compound	symmetry	system	method	remark	highest optical phonon frequency at Γ [cm^-1]	observed
Hf2VCN2	P3m1	-	DFT (PBEsol)	without LO-TO splitting	647	-
2H-tin(IV) sulfide	-	under an applied pressure of 6 GPa	DFT-LDA	without LO-TO splitting	339	SnS2 (P-3m1) at ambient pressure: highest zone-centre phonon 339 cm⁻¹ (single crystal, room-temperature far-infrared reflectivity)
Ba-Cd compound BaCd	Pm3̄m	-	DFT (PBEsol)	without LO-TO splitting	90	-
cubic zirconium monocarbide	-	-	DFT-LDA	without LO-TO splitting	452	zone-centre TO phonon 13 THz (zone-centre optical mode, TO and LO not distinguished)
L21-TiNi₂Al	-	-	DFT (PBEsol)	without LO-TO splitting	328	-
BaScGeH	P-6m2	-	DFT (PBEsol)	without LO-TO splitting	747	-
hexagonal tungsten monocarbide	-	ε_biax = +3% in the (0001) plane	DFT (PBE)	without LO-TO splitting	565	-
Ag-Cu-Al compound AgCuAl₂	P2/m	-	DFT (PBEsol)	without LO-TO splitting	342	-